- KNbO<sub>3</sub> (potassium niobium oxide) (Amm2): PBEsol cell volume per atom 13 Å3/atom; vs experiment: volume 12.94 Å³/atom (diffraction)
- Ni<sub>9</sub>Al<sub>3</sub>C (nickel aluminum carbide) (P4/mmm), at 3 GPa: MACE-MPA-0 (machine-learned potential) cell volume per atom 11 Å3/atom
- Lu2ScAlO6 (I4/m): SevenNet-0 (machine-learned potential) cell volume per atom 11 Å3/atom
- HfGeSi4N8 (R3m), -1% biaxial strain in the (10-10) plane: LDA cell volume per atom 9 Å3/atom
- hexagonal-diamond Ge (P63/mmc): GFN1-xTB (tight binding) cell volume per atom 24 Å3/atom; vs experiment: Ge (Fd-3m): volume 22.63 Å³/atom (298 K, diffraction)
- Ta-Sn compound Ta<sub>3</sub>Sn (P6<sub>3</sub>/mmc): PBE cell volume per atom 19 Å3/atom; vs experiment: Ta3Sn (Pm-3n): volume 18.36 Å³/atom (diffraction)
- CuScO<sub>2</sub> (copper scandium oxide) (P-6m2), at 7.5 GPa: PBE cell volume per atom 12 Å3/atom; vs experiment: CuScO2 (P63/mmc) at ambient pressure: volume 12.77 Å³/atom (100 K, diffraction)
- Ti (P6/mmm): LDA cell volume per atom 16 Å3/atom; vs experiment: Ti (P63/mmc): volume 17.66 Å³/atom (diffraction)
- Au<sub>3</sub>In<sub>5</sub>Sn<sub>3</sub>Sb (gold indium tin antimonide) (Amm2): MACE-MPA-0 (machine-learned potential) cell volume per atom 27 Å3/atom
- MgHgCl<sub>4</sub> (magnesium mercury chloride) (P-4m2): SevenNet-l3i5+D3(BJ) (machine-learned potential) (remark: doubtful: it relaxed to a cell whose proportions differ from the given one's by over 8%) cell volume per atom 28 Å3/atom
- Ge4 Si3 Ta1 (P-4m2): MACE-MPA-0 (machine-learned potential) cell volume per atom 22 Å3/atom
- Cu2CdGeO4 (P-3m1): PBE+D3(BJ) cell volume per atom 12 Å3/atom
- SnSi7 (Amm2), +1% biaxial strain in the (001) plane: r²SCAN cell volume per atom 22 Å3/atom
- Hg2ZnCd3SSe5 (P3m1): PBE cell volume per atom 28 Å3/atom
- Ge2 Si1 Sn1 (Pm): PET-OMAD-S (machine-learned potential) cell volume per atom 25 Å3/atom
- Al3 As1 Bi2 Ga3 Sb3 (Cm), at 3 GPa: PBE cell volume per atom 28 Å3/atom
- cubic Ba<sub>2</sub>BiTaO<sub>6</sub>, -0.5% biaxial strain in the (110) plane: PET-OMat-S (machine-learned potential) cell volume per atom 16 Å3/atom
- TiWCP (P-6m2), +0.5% uniaxial strain along [0001]: PET-MAD-S 1.6 (machine-learned potential) cell volume per atom 12 Å3/atom
- Al1 B3 N4 (Imm2), at 1 GPa: PBE+D3 cell volume per atom 10 Å3/atom
- Zr3N (R-3c), -1.5% biaxial strain in the (0001) plane: PBEsol cell volume per atom 17 Å3/atom
- Na<sub>2</sub>MnNiO<sub>4</sub> (sodium manganese nickel oxide) (I-4m2), -0.8% biaxial strain in the (100) plane: PBEsol cell volume per atom 10 Å3/atom
- NiW (Pmm2), -1.5% biaxial strain in the (001) plane: PET-OMat-S (machine-learned potential) cell volume per atom 13 Å3/atom
- YB3O6 (Ibam): r²SCAN cell volume per atom 10 Å3/atom
- NaAuCl<sub>2</sub> (sodium gold chloride) (Amm2), at 1 GPa: PET-OMat-S (machine-learned potential) cell volume per atom 22 Å3/atom
- Ba2CdB6O12 (R-3): PBE cell volume per atom 13 Å3/atom
- TaVS<sub>5</sub> (tantalum vanadium sulfide) (Pm), at 3 GPa: PET-OMat-S (machine-learned potential) cell volume per atom 20 Å3/atom
- alpha-MoB, -3.6% biaxial strain in the (110) plane: PET-OMAD-S (machine-learned potential) cell volume per atom 10 Å3/atom; vs experiment: unstrained MoB (I41/amd): volume 10.23 Å³/atom (diffraction)
- W<sub>2</sub>MoSi<sub>6</sub> (tungsten molybdenum silicide) (C222): PBE cell volume per atom 14 Å3/atom
- Y<sub>3</sub>AlN<sub>4</sub> (yttrium aluminum nitride) (Cmmm), Imma order: PET-MAD-S 1.6 (machine-learned potential) cell volume per atom 13 Å3/atom
- cubic InN, -3% biaxial strain in the (001) plane: GFN1-xTB (tight binding) cell volume per atom 17 Å3/atom; vs experiment: unstrained InN (P63mc): volume 15.39 Å³/atom (diffraction)
- Be<sub>3</sub>Cd<sub>2</sub>Zn<sub>2</sub>Te<sub>7</sub> (beryllium cadmium zinc telluride) (R3m): PBEsol cell volume per atom 27 Å3/atom
- PbSn<sub>2</sub>C<sub>3</sub> (lead tin carbide) (P3m1): PBEsol cell volume per atom 17 Å3/atom